{"formula": "Rh4Co5Ni", "sg": "P-6m2, hexagonal", "xc": "MACE-MPA-0 (machine-learned potential)", "volume [Å³/atom]": 13}
{"formula": "α-MoB2", "sg": "P6/mmm", "case": "-1% uniaxial strain along [1-100]", "expt.": "unstrained MoB2 (P6/mmm): volume 8.27 Å³/atom (diffraction)", "xc": "LDA", "volume [Å³/atom]": 8}
{"formula": "wurtzite-stannite Cu2HgGeS4", "sg": "Pmn2_1, orthorhombic", "case": "(010) plane strained biaxially by +2.25%", "expt.": "unstrained Cu2HgGeS4 (I-42m): volume 19.84 Å³/atom (diffraction)", "xc": "r²SCAN", "volume [Å³/atom]": 20}
{"formula": "C8H8Br4", "sg": "P2_1/c, monoclinic", "case": "(001) plane strained biaxially by +0.75%", "expt.": "unstrained C8H8Br4 (P21/c): volume 13.40 Å³/atom (173 K, diffraction)", "xc": "rVV10", "volume [Å³/atom]": 13}
{"formula": "C26H10N4Se4", "sg": "P-1, triclinic", "xc": "rVV10", "volume [Å³/atom]": 12}
{"formula": "Mg2TiVIr2Zn2", "sg": "P-4m2", "xc": "HSE06", "volume [Å³/atom]": 15}
{"formula": "Au3TaS3Te", "sg": "R3m, rhombohedral", "xc": "LDA", "volume [Å³/atom]": 25}
{"formula": "Na2SiMoN4", "sg": "I-4, tetragonal", "case": "(001) plane strained biaxially by +1.5%", "xc": "PBEsol", "volume [Å³/atom]": 14}